Calculated properties

Task: estimate the DFT (PBE) result for Ta2W8Al5 (Cmmm) (no spin).
Answer: volume 16 A^3/atom

Q: What does r2SCAN meta-GGA give for tetragonal As1 K1 Rh2 Te1 (P4/nmm, #129)?
A: The crystal density is 6.37 g/cm³, the decomposition energy ΔEd (compound minus competing phases) is 124 meV per atom, the E_coh is 3.98 eV/atom and the DOS at EF is 0.57 per eV per atom.

Task: estimate the rev-vdW-DF2 result for rhombohedral H1 O3 Rb1 S1 (R3m, #160).
Answer: magnetization M 0.0 μB/atom

Q: What does r2SCAN meta-GGA give for orthorhombic copper zinc silicon selenide (Cu₂ZnSiSe₄) (Pmn2₁, #31)?
A: The E_form is -0.5 eV/atom.

Q: What does r2SCAN meta-GGA give for monoclinic palladium bismuth antimonide (Pd₄BiSb₁₂) (P2₁, #4)?
A: The bulk modulus is 46 GPa.

Q: What does r²SCAN+U+rVV10 give for Fe2MoI6 (P-1)?
A: The maximum magnetic moment on an individual atom is 3.61 Bohr magnetons, the magnetisation μ0M is 0.00 T and the energetic preference for ferromagnetism over the lowest-lying alternative ordering is -11.9 meV per magnetic atom.

Task: estimate the DFT (PBE) result for Heusler UPd₂Pb.
Answer: volume 21 A^3/atom

Q: What does r²SCAN+U, from the elastic constants give for CdCl2-type nickel dioxide?
A: The polycrystalline longitudinal sound velocity is 4.99 km/s, the vt (polycrystal) is 2.95 km/s and the Debye temperature (TD) derived from the elastic tensor is 251 K.

Experiment gives YMnGe (Pnma) a volume of 19.69 Å³/atom (diffraction).
Q: What does r2SCAN meta-GGA give for YMnGe (P63/mmc)?
A: The volume is 20 A^3/atom.

Q: What does r2SCAN meta-GGA give for monoclinic lead tin sulfide (PbSnS₂) (P2₁/m, #11)?
A: The bulk modulus is 28 GPa.

Task: estimate the r2SCAN meta-GGA result for V2BP (P63/mmc).
Answer: E_form -0.7 eV/atom

Task: estimate the HSE06 hybrid DFT result for monoclinic F14 Li2 O1 Ti2 W1 (C2, #5).
Answer: calculated VBM–CBM gap 5.8 eV

Task: estimate the r2SCAN meta-GGA result for U3Mn2FeGe3 (Imm2).
Answer: volume 20 A^3/atom

Q: What does DFT (PBE) give for CeBe4N4 (I4/m)?
A: The magnetization M is 0.0 μB/atom.

Task: estimate the r2SCAN meta-GGA result for orthorhombic TaRhPt intermetallic (Ama2, #40).
Answer: E_form -0.7 eV/atom

Task: estimate the r²SCAN+rVV10 result for orthorhombic BaCaPb intermetallic (Pnma, #62).
Answer: bulk modulus 29 GPa

Task: estimate the r²SCAN+U result for triclinic gold vanadium fluoride (Au₂V₂F₁₅) (P1̄, #2).
Answer: volume 16 A^3/atom

Q: What does DD-r²SCANH with spin-orbit coupling give for vacancy-ordered double perovskite Cs2SnBr6 (Fm-3m)?
A: The calculated VBM–CBM gap is 3.5 eV.

Task: estimate the r²SCAN+rVV10 result for U(BH4)4 (I422) (remark: the magnetic order is undecided).
Answer: maximum magnetic moment on an individual atom 1.73 Bohr magnetons, magnetisation μ0M 0.16 T and abs(P(EF)) 100 %

Q: What does r²SCAN+U give for rhombohedral B1 Ni1 O3 (R3̄, #148)?
A: The E_form is -1.8 eV/atom.

Task: estimate the r²SCAN+U+rVV10 result for orthorhombic chromium niobate (CrNbO₄) (Cmmm, #65).
Answer: magnetization M 0.0 μB/atom

Task: estimate the HSE06 hybrid DFT result for monoclinic Cs₅AuSn₄ intermetallic (Cm, #8).
Answer: calculated VBM–CBM gap 0.9 eV

Q: What does HSE06 hybrid DFT give for monoclinic C2 Cu1 N2 Tl1 (P2₁/c, #14)?
A: The calculated VBM–CBM gap is 3.2 eV.

Q: What does r²SCAN+rVV10 give for tetragonal BaSr₄In₂Bi intermetallic (I4/mcm, #140)?
A: The maximum magnetic moment on an individual atom is 0.04 Bohr magnetons, the magnetisation μ0M is 0.03 T, the abs(P(EF)) is 37 % and the energetic preference for ferromagnetism over the lowest-lying alternative ordering is 16 meV per magnetic atom.